Calculations on the (100) surface of Mg2ZnN2 (I4/mmm) (9.4 Å film) with DFT-LDA (remark: doubtful: it includes the strain energy of another functional's geometry) yield a surface energy of 1.76 J/m².
With HSE06 hybrid DFT, we obtain for V substituting for Nb in LiNbTe2 (P63/mmc) (1 in 8) a computed widest gap near the Fermi level of 0.643 eV and a computed gap between filled and empty levels of 0.643 eV.
With r2SCAN meta-GGA, we obtain for O_i^× in CrK3O8 (I-42m) (supercell size: 24 atoms, reference: pure elements) a defect formation energy of 1.32 eV.
With HSE06 hybrid DFT, we obtain for Ba2Br3I3Pb (P-62m) a hole mass (harmonic mean over directions) of 0.795 m_e.
With r2SCAN meta-GGA, we obtain for vanadium replacing Ta in Ta3W5 (Im-3m) (1/12 substitution) a substitution energy of 0.24 eV.
With DFT-LDA, we obtain for a neutral Ge vacancy (site 7 of 9) in Ge9Si2C (P3m1) (48-atom cell, from the pure elements) (remark: doubtful: it includes the strain energy of another functional's geometry) a defect formation energy of 2.02 eV.
With HSE06 hybrid DFT, we obtain for a silver antimony disulfide(010) slab (P2/c) (slab thickness = 11.4 Å) a computed smallest direct gap of 1.535 eV. Experimentally, bulk AgSbS2 (miargyrite, monoclinic, Cc) has a band gap of 1.72 eV (powder, diffuse reflectance spectroscopy).
Calculations on In6O (R-3m) with HSE06 hybrid DFT (remark: doubtful) yield a density of states within about 0.4 eV of the Fermi level of 0.168 states/eV per atom.
With r2SCAN meta-GGA, we obtain for S_O (site 2 of 4) in I2O8U (P21/c) (1/32 substitution) a substitution energy of 3.52 eV.
With r2SCAN+rVV10, we obtain for B_i^× in Mg3Ni4P4 (C2/m) (supercell size: 33 atoms, reference: pure elements) a defect formation energy of 1.71 eV.
With r2SCAN meta-GGA, we obtain for Ga_Hg in GeHgTe (P3m1) (16.7% Ga-doped) a density of states within about 0.4 eV of the Fermi level of 0.309 states/eV per atom.
Calculations on In_i^× in InRuZr6 (R-3) (32-site supercell) with rMS-RPBEl yield a density of states within about 0.4 eV of the Fermi level of 0.978 states/eV per atom.
Calculations on a Cu2GeTe4Tl2(110) slab (Fmm2) (slab thickness = 16.5 Å) with HSE06 hybrid DFT yield a surface energy of 0.13 J/m².
Calculations on Ge3Si4Sn5 (Pm) with r2SCAN meta-GGA yield a density of states within about 0.4 eV of the Fermi level of 0.077 states/eV per atom.
Calculations on As_Ni in nickel tantalate (P42/mnm) (1/4 substitution) with PBEsol+DMFT yield a largest lasting moment of a d shell in the paramagnet of 1.878 μB and a largest instantaneous moment of a d shell of 1.918 μB.
With HSE06 hybrid DFT, we obtain for cubic dimagnesium germanide a computed band gap of 0.51 eV. In experiments on it, the band gap is 0.54 eV (antifluorite, 298 K, indirect).